AgInTe₂ [No. 122], temperature: 300 by Boltzmann equation in PET-MAD, on a structure that the potential relaxed and DFT didn't => share of the lattice thermal conductivity that is tunnelling between modes at 300 K by the Boltzmann equation in a learned potential 5.09 %, share of the heat-carrying phonons' scattering that is by four-phonon collisions at 300 K by the Boltzmann equation in a learned potential 28.9 %, free path beyond which half of the heat is carried at 300 K by the Boltzmann equation in a learned potential 124.3 nm, lattice thermal conductivity along a at 300 K by the Boltzmann equation in a learned potential 1.77 W/(m K), lattice thermal conductivity along b at 300 K by the Boltzmann equation in a learned potential 1.77 W/(m K), lattice thermal conductivity along c at 300 K by the Boltzmann equation in a learned potential 1.82 W/(m K); vs measured: thermal conductivity 1.55 W/(m K) (chalcopyrite), thermal conductivity 1.57 W/(m K) (polycrystal, 295 K, less the electrons' part, laser flash)
CaLi₂O₄Si [No. 121] by hybrid DFT (HSE06) => net magnetic moment 0.0 μB/atom